According to GGA-PBEsol, AgZnVS<sub>2</sub>O<sub>2</sub> (space group C2, #5) (remark: doubtful) has a Voigt–Reuss–Hill shear modulus of 8.31 GPa, a VRH-averaged elastic modulus E of 21.24 GPa, a polycrystalline Poisson's ratio ν (Hill average) of 0.278, a polycrystalline P-wave velocity of 2.573 km/s, a shear sound speed (polycrystalline) of 1.426 km/s and a θ<sub>D</sub>^el of 178.5 K.
According to vdW-DF-cx, zinc lead fluoride (ZnPbF<sub>6</sub>) (space group R-3, #148) (remark: doubtful: it includes the strain energy of another functional's geometry) has a heat of formation of -2.09 eV per atom.
According to r²SCAN, Ti<sub>2</sub>SiC (space group P4/mmm, #123) (+1% uniaxial deformation along [100]) has a mean density of states in a window of roughly ±0.2 eV centred on E<sub>F</sub> of 0.162 states/eV per atom, a Fermi velocity averaged over the Fermi surface of 3.910 10⁵ m/s, a strain energy of 1.005 meV per atom and a uniaxial stress (+ tensile, − compressive) of 2.367 GPa.
At the GGA-PBEsol level, Au<sub>2</sub>GeS<sub>3</sub> (space group Cmc2<sub>1</sub>, #36) shows a shear sound speed (polycrystalline) of 1.057 km/s and a θ<sub>D</sub>^el of 121.5 K.
According to DFT-LDA, intermetallic Li<sub>2</sub>PdIn (space group F-43m, #216) has a heat of formation of -0.53 eV per atom.
At the DFT-LDA level, tetragonal NiAgPb4 (space group #123) (remark: without LO-TO splitting) shows a highest Γ-point phonon frequency of 126 cm⁻¹.
According to r²SCAN, calcium lead chloride (CaPb<sub>2</sub>Cl<sub>6</sub>) (space group C2/m, #12) (remark: doubtful: it includes the strain energy of another functional's geometry) has a heat of formation of -1.81 eV per atom.
At the GGA-PBEsol level, intermetallic NbRhCu<sub>4</sub> (space group F-43m, #216) shows a resistivity ρ at 300 K of 25.9 uOhm cm.
At the GGA-PBEsol level, AgHg<sub>2</sub>InSe<sub>3</sub>S (space group Cm, #8) shows a shear sound speed (polycrystalline) of 1.417 km/s and a θ<sub>D</sub>^el of 158.3 K.
According to r²SCAN, strontium hafnium vanadium oxide (SrHfV<sub>2</sub>O<sub>8</sub>) (space group C2/m, #12) has a lowest ω<sub>opt</sub>(Γ) (< 0 if imaginary) of 34.45 cm⁻¹, a ⟨ε<sub>∞</sub>⟩ of 3.602 and a direction-averaged n(0) of 1.898.
According to r²SCAN, InAl2NP2 (space group I-4m2) (+2.25% shear strain between [100] and [001]) has a lowest ω<sub>opt</sub>(Γ) (< 0 if imaginary) of 87.69 cm⁻¹, a Tr(κ<sub>L</sub>)/3 at 300 K of 16.39 W/(m K), a κ<sub>L</sub> perpendicular to c at 300 K of 20.30 W/(m K) and an isotropic average of the lattice thermal conductivity tensor at 300 K in the absence of isotopic disorder of 16.42 W/(m K).
At the CAM-B3LYP level, cesium cadmium zinc fluoride (Cs<sub>2</sub>CdZnF<sub>6</sub>) (space group Fm-3m, #225) shows a B<sub>0</sub> of 70 GPa.
According to HSE, intermetallic TiIr (space group Cmmm, #65) has a mean atomic volume of 14.7 Å³/atom. Measurements on TiIr (P4/mmm) find a volume of 14.74 Å³/atom (diffraction).
According to DD-r2SCANH, tin platinum oxide (SnPtO<sub>4</sub>) (space group I4<sub>1</sub>md, #109) has a theoretical band gap of 2.83 eV.
At the GGA-PBEsol level, HgZn<sub>3</sub>SeTe<sub>3</sub> (space group Pmm2, #25) shows a theoretical smallest direct gap of 0.354 eV.
According to PET-OMat-S (machine-learned potential), Ga<sub>2</sub>AlInAs<sub>3</sub>Sb (space group Cm, #8) ((100) in-plane biaxial strain of +1%) (remark: without LO-TO splitting) has a highest Γ-point phonon frequency of 326 cm⁻¹.